{"formula": "Cd2Zn4S3Se3", "sg": "P3m1", "case": "neutral Zn-on-Se antisite (site 1 of 3), 48-atom cell", "xc": "DSH", "remark": "doubtful", "computed largest gap near EF [eV]": 0.918}
{"formula": "4H-SiC", "case": "neutral Co interstitial defect, 72-atom supercell", "xc": "HSE06 hybrid DFT", "remark": "doubtful", "computed largest gap near EF [eV]": 1.531, "experiment": "undoped SiC (4H, P63mc): band gap 3.3 eV (indirect)"}
{"formula": "Pb4Sn3S7", "sg": "Cm", "case": "neutral missing Pb atom (site 3 of 4), 42-atom supercell", "xc": "HSE06 hybrid DFT", "computed largest gap near EF [eV]": 0.682, "computed energy gap between occupied and unoccupied states [eV]": 0.682}
{"formula": "Hg2As3Br", "sg": "C2/c", "case": "substitutional Ga on the Hg site, site fraction 1/12", "xc": "HSE06 hybrid DFT", "computed largest gap near EF [eV]": 1.373, "computed energy gap between occupied and unoccupied states [eV]": 0.000}
{"formula": "InGa3Al2N6", "sg": "C222", "xc": "DD-r2SCANH", "computed largest gap near EF [eV]": 3.625, "computed energy gap between occupied and unoccupied states [eV]": 3.625}
{"formula": "MgZnO2", "sg": "P6_3mc", "case": "neutral missing O atom (next to 3 Mg and 1 Zn), 32-atom supercell", "xc": "DD-PBE0", "computed largest gap near EF [eV]": 3.313, "computed energy gap between occupied and unoccupied states [eV]": 3.313, "experiment": "Mg0.5Zn0.5O (alloy): band gap 4.5 eV (film, metastable solid solution)"}
{"formula": "Pb4S2SeTe", "sg": "P-1", "case": "substitutional I on the Te site, site fraction 1/4", "xc": "HSE06 hybrid DFT", "computed largest gap near EF [eV]": 0.815, "computed energy gap between occupied and unoccupied states [eV]": 0.000}
{"formula": "ZnIn2TiO6", "sg": "R3", "case": "neutral O vacancy (3-fold site), 40-atom cell", "xc": "DD-RSH-CAM", "computed largest gap near EF [eV]": 3.402, "computed energy gap between occupied and unoccupied states [eV]": 3.402}
{"formula": "CdSiAsP", "sg": "I212121", "case": "neutral P vacancy, 32-atom cell", "xc": "HSE06 hybrid DFT", "computed largest gap near EF [eV]": 0.329, "computed energy gap between occupied and unoccupied states [eV]": 0.000}
{"formula": "SrBiAsO5", "sg": "P-1", "case": "substitutional Cl on the O site (site 5 of 5), site fraction 1/30", "xc": "r2SCAN meta-GGA", "computed largest gap near EF [eV]": 1.348, "computed energy gap between occupied and unoccupied states [eV]": 1.184}
{"formula": "rutile GeO2", "sg": "P42/mnm", "case": "Rh substituting for Ge, 1 in 8", "xc": "DFT-LDA", "computed largest gap near EF [eV]": 0.967, "computed energy gap between occupied and unoccupied states [eV]": 0.000, "experiment": "undoped GeO2 (rutile, P42/mnm): band gap 4.68 eV"}
{"formula": "In2Ge2O7", "sg": "Fd-3m", "case": "Ca substituting for In, 1 in 8", "xc": "r2SCAN meta-GGA", "computed largest gap near EF [eV]": 2.164, "computed energy gap between occupied and unoccupied states [eV]": 0.000, "experiment": "undoped In2Ge2O7 (C2/m): band gap 4.43 eV"}
{"formula": "scheelite-type ScVO4", "sg": "I4_1/a", "xc": "DD-r2SCANH", "computed largest gap near EF [eV]": 4.383, "computed energy gap between occupied and unoccupied states [eV]": 4.383, "experiment": "ScVO4 (I41/amd): optical gap 3.49 eV (77 K, lowest band of the luminescence excitation spectrum)"}
{"formula": "MnC4N6", "sg": "P4_2/mnm", "case": "substitutional P on the N site (next to 1 C), site fraction 1/24", "xc": "PBE0", "remark": "not the ground state", "computed largest gap near EF [eV]": 4.467, "computed energy gap between occupied and unoccupied states [eV]": 4.467, "total spin moment ms of the cell [Bohr magnetons]": 20, "max. atomic spin moment ms [Bohr magnetons]": 4.449}
{"formula": "ZnTe", "sg": "P6_422", "case": "substitutional Fe on the Zn site, site fraction 1/12", "xc": "r2SCAN+rVV10", "computed largest gap near EF [eV]": 0.477, "computed energy gap between occupied and unoccupied states [eV]": 0.477, "experiment": "undoped ZnTe (cubic, F-43m): band gap 2.25 eV (300 K)"}
{"formula": "SnSi5N8", "sg": "Pm", "xc": "GW (G0W0@r2SCAN)", "computed largest gap near EF [eV]": 4.968, "computed energy gap between occupied and unoccupied states [eV]": 4.968}
{"formula": "In5Al3As8", "sg": "R3m", "case": "Si substituting for Al (site 1 of 3), 1 in 9", "xc": "HSE06 hybrid DFT", "computed largest gap near EF [eV]": 0.314, "computed energy gap between occupied and unoccupied states [eV]": 0.000}
{"formula": "CdZn3Te4", "sg": "P1", "case": "substitutional Hg on the Cd site, site fraction 1/4", "xc": "MN12-SX", "computed largest gap near EF [eV]": 1.783, "computed energy gap between occupied and unoccupied states [eV]": 1.783}
{"formula": "Al6PAs5", "sg": "P-4m2", "xc": "RS-DDH", "computed largest gap near EF [eV]": 2.058, "computed energy gap between occupied and unoccupied states [eV]": 2.058}
{"formula": "chalcopyrite CuGaTe2", "case": "substitutional Al on the Ga site, site fraction 1/10", "xc": "HSE12", "computed largest gap near EF [eV]": 1.822, "computed energy gap between occupied and unoccupied states [eV]": 1.822, "experiment": "undoped CuGaTe2 (chalcopyrite, I-42d): band gap 1.23 eV"}
{"formula": "Rb2Na2ThO4", "sg": "C2/m", "xc": "r2SCANh", "computed largest gap near EF [eV]": 3.149, "computed energy gap between occupied and unoccupied states [eV]": 3.149}
{"formula": "Pt2SSe3", "case": "2D form", "xc": "HSE06 hybrid DFT", "computed largest gap near EF [eV]": 2.023, "computed energy gap between occupied and unoccupied states [eV]": 2.023}
{"formula": "In2Al5Sb7", "sg": "Imm2", "xc": "r2SCAN meta-GGA", "computed largest gap near EF [eV]": 1.249, "computed energy gap between occupied and unoccupied states [eV]": 1.249}
{"formula": "MgTe", "sg": "R3m", "case": "substitutional Bi on the Te site (site 1 of 3), site fraction 1/21", "xc": "HLE17", "computed largest gap near EF [eV]": 1.597, "computed energy gap between occupied and unoccupied states [eV]": 0.803, "experiment": "undoped MgTe (phase not stated): band gap 3.6 eV"}
{"formula": "AgRhF4", "sg": "C2/c", "case": "neutral missing Ag atom, 24-atom supercell", "xc": "r2SCAN+D3(BJ)", "computed largest gap near EF [eV]": 1.598, "computed energy gap between occupied and unoccupied states [eV]": 0.000}
{"formula": "Fr2GeAs2", "sg": "C2/c", "xc": "r2SCAN meta-GGA", "computed largest gap near EF [eV]": 0.998, "computed energy gap between occupied and unoccupied states [eV]": 0.998}
{"formula": "Cu2FeSnS4", "sg": "I-42m", "case": "substitutional Mn on the Cu site, site fraction 1/8", "xc": "HSE06 hybrid DFT", "remark": "not the ground state; doubtful: the moment doesn't fit the electron count, so bands are partly filled on this k-mesh", "computed largest gap near EF [eV]": 0.996, "computed energy gap between occupied and unoccupied states [eV]": 0.000, "total spin moment ms of the cell [Bohr magnetons]": 20.75, "max. atomic spin moment ms [Bohr magnetons]": 4.459, "experiment": "undoped Cu2FeSnS4 (I-42m): band gap 1.3 eV"}
{"formula": "In2PSb", "sg": "P1", "case": "neutral In-on-Sb antisite defect (site 1 of 2), 32-atom supercell", "xc": "B1WC", "remark": "doubtful", "computed largest gap near EF [eV]": 0.489, "computed energy gap between occupied and unoccupied states [eV]": 0.489}
{"formula": "Ga5AlN5P", "sg": "Cm", "case": "substitutional C on the N site (site 4 of 5), x_C = 20%", "xc": "mBJ", "remark": "doubtful", "computed largest gap near EF [eV]": 1.071}
{"formula": "HfTi2SiO8", "sg": "Cmm2", "case": "neutral Ti-on-Hf antisite defect, 48-atom supercell", "xc": "LAK", "computed largest gap near EF [eV]": 2.232, "computed energy gap between occupied and unoccupied states [eV]": 2.232}
{"formula": "Rb2NaScBr6", "sg": "I4/m", "case": "neutral missing Br atom (4-fold site), 30-atom supercell", "xc": "r2SCAN meta-GGA", "computed largest gap near EF [eV]": 3.540, "computed energy gap between occupied and unoccupied states [eV]": 0.000}
{"formula": "Nb4Pt5Ge5", "sg": "P1", "case": "neutral O interstitial defect, 28-atom supercell", "xc": "rVV10", "computed largest gap near EF [eV]": 0.417, "computed energy gap between occupied and unoccupied states [eV]": 0.417}